Computed values

ordered In0.125Al0.875N (Cm) by r²SCAN => average static dielectric constant 8.6, average polar optical phonon energy ħω_po 105 meV, mean energy of the phonon modes ⟨Eph⟩ 62 meV
Ba2MgB2S6 (C2/m) by r²SCAN => average static dielectric constant 12.8, average polar optical phonon energy ħω_po 31 meV, mean energy of the phonon modes ⟨Eph⟩ 34 meV
ordered Hf0.5Zr0.5O2 (P21) by r²SCAN => average static dielectric constant 23.0, average polar optical phonon energy ħω_po 77 meV, mean energy of the phonon modes ⟨Eph⟩ 46 meV; vs expt.: Hf0.5Zr0.5O2 (alloy, mixed orthorhombic/tetragonal): static permittivity = 36 (298 K, 10 nm ALD film, oxygen-rich (10 s ozone dose), 1 kHz, zero bias, small-signal capacitance)
ordered Sc0.25Ga0.75N (Cm) by r²SCAN => average static dielectric constant 10.9, average polar optical phonon energy ħω_po 90 meV, mean energy of the phonon modes ⟨Eph⟩ 50 meV
P3Tc (Pnma) by r²SCAN => average static dielectric constant 30.4, average polar optical phonon energy ħω_po 43 meV, mean energy of the phonon modes ⟨Eph⟩ 39 meV
MgS3Zn2 (Cmc21) by r²SCAN => average static dielectric constant 7.8, average polar optical phonon energy ħω_po 45 meV, mean energy of the phonon modes ⟨Eph⟩ 28 meV
arsenopyrite-type RhP2 (P21/c) by r²SCAN => average static dielectric constant 25.1, average polar optical phonon energy ħω_po 45 meV, mean energy of the phonon modes ⟨Eph⟩ 38 meV
ordered Ge0.25Si0.75 (P-4m2) by r²SCAN => average static dielectric constant 12.3, average polar optical phonon energy ħω_po 33 meV, mean energy of the phonon modes ⟨Eph⟩ 37 meV
RbNbTe2 (P-6m2) by r²SCAN => average static dielectric constant 14.1, average polar optical phonon energy ħω_po 15 meV, mean energy of the phonon modes ⟨Eph⟩ 16 meV
Al2As3Ga (Cc) by r²SCAN => average static dielectric constant 11.2, average polar optical phonon energy ħω_po 43 meV, mean energy of the phonon modes ⟨Eph⟩ 27 meV
chalcopyrite cadmium tin phosphide by r²SCAN => average static dielectric constant 13.3, average polar optical phonon energy ħω_po 39 meV, mean energy of the phonon modes ⟨Eph⟩ 25 meV; vs expt.: static permittivity = 11.8 (chalcopyrite)
scheelite-type strontium molybdate (I41/a) by r²SCAN => average static dielectric constant 9.2, average polar optical phonon energy ħω_po 48 meV, mean energy of the phonon modes ⟨Eph⟩ 44 meV; vs expt.: static permittivity = 9.49 (ceramic, microwave frequency)
ordered ZnGe0.5Si0.5P2 (I-4) by r²SCAN => average static dielectric constant 11.7, average polar optical phonon energy ħω_po 48 meV, mean energy of the phonon modes ⟨Eph⟩ 33 meV
silver indium sulfide (AgInS2) (R-3m) by r²SCAN => average static dielectric constant 25.3, average polar optical phonon energy ħω_po 28 meV, mean energy of the phonon modes ⟨Eph⟩ 18 meV
rock salt magnesium selenide by r²SCAN => average static dielectric constant 17.1, average polar optical phonon energy ħω_po 39 meV, mean energy of the phonon modes ⟨Eph⟩ 21 meV
In2SSe3Zn (P1) by r²SCAN => average static dielectric constant 9.9, average polar optical phonon energy ħω_po 28 meV, mean energy of the phonon modes ⟨Eph⟩ 19 meV
boron subphosphide (B6P) (R-3m) by r²SCAN => average static dielectric constant 7.6, average polar optical phonon energy ħω_po 63 meV, mean energy of the phonon modes ⟨Eph⟩ 85 meV
Cu2CdGeTeS3 (Cm) by r²SCAN => average static dielectric constant 12.5, average polar optical phonon energy ħω_po 28 meV, mean energy of the phonon modes ⟨Eph⟩ 22 meV
sodalite-type tetracalcium trialuminate by r²SCAN => average static dielectric constant 6.3, average polar optical phonon energy ħω_po 62 meV, mean energy of the phonon modes ⟨Eph⟩ 54 meV
Sr2YNbO6 (P21/c) by r²SCAN => average static dielectric constant 29.8, average polar optical phonon energy ħω_po 72 meV, mean energy of the phonon modes ⟨Eph⟩ 37 meV; vs expt.: static permittivity = 32 (ceramic, microwave frequency)
ordered Sc0.125Ga0.875N (Cm) by r²SCAN => average static dielectric constant 10.3, average polar optical phonon energy ħω_po 91 meV, mean energy of the phonon modes ⟨Eph⟩ 52 meV
O4RhScZn (Imma) by r²SCAN => average static dielectric constant 12.7, average polar optical phonon energy ħω_po 62 meV, mean energy of the phonon modes ⟨Eph⟩ 46 meV
ordered AlSb0.5As0.5 (I-42d) by r²SCAN => average static dielectric constant 11.0, average polar optical phonon energy ħω_po 46 meV, mean energy of the phonon modes ⟨Eph⟩ 27 meV
CuAu-type copper indium sulfide by r²SCAN => average static dielectric constant 12.2, average polar optical phonon energy ħω_po 33 meV, mean energy of the phonon modes ⟨Eph⟩ 23 meV; vs expt.: CuInS2 (I-42d): static permittivity = 10.2 (4.2 K, exciton series in photoluminescence)
Ag2BeGeS4 (I-4) by r²SCAN => average static dielectric constant 9.1, average polar optical phonon energy ħω_po 39 meV, mean energy of the phonon modes ⟨Eph⟩ 29 meV
Cu2ZnSiTe2S2 (C2) by r²SCAN => average static dielectric constant 11.1, average polar optical phonon energy ħω_po 32 meV, mean energy of the phonon modes ⟨Eph⟩ 23 meV
MgSiO3 post-perovskite (Cmcm) by r²SCAN => average static dielectric constant 14.1, average polar optical phonon energy ħω_po 97 meV, mean energy of the phonon modes ⟨Eph⟩ 61 meV; vs expt.: MgSiO3 (phase not stated): static permittivity = 6 (ceramic, at 1 MHz)
zinc blende indium phosphide (F-43m) by r²SCAN => average static dielectric constant 12.5, average polar optical phonon energy ħω_po 42 meV, mean energy of the phonon modes ⟨Eph⟩ 26 meV; vs expt.: static permittivity = 12.4 (cubic)
rock salt barium oxide (Fm-3m) by r²SCAN => average static dielectric constant 52.1, average polar optical phonon energy ħω_po 50 meV, mean energy of the phonon modes ⟨Eph⟩ 20 meV; vs expt.: static permittivity = 34 (298 K)
AgZn2AlTe4 (I-42m) by r²SCAN => average static dielectric constant 10.1, average polar optical phonon energy ħω_po 26 meV, mean energy of the phonon modes ⟨Eph⟩ 17 meV
Cu2ZnSnS4 (Pmn21) by r²SCAN => average static dielectric constant 11.1, average polar optical phonon energy ħω_po 36 meV, mean energy of the phonon modes ⟨Eph⟩ 24 meV
N8Si6Sr (Imm2) by r²SCAN => average static dielectric constant 12.7, average polar optical phonon energy ħω_po 54 meV, mean energy of the phonon modes ⟨Eph⟩ 70 meV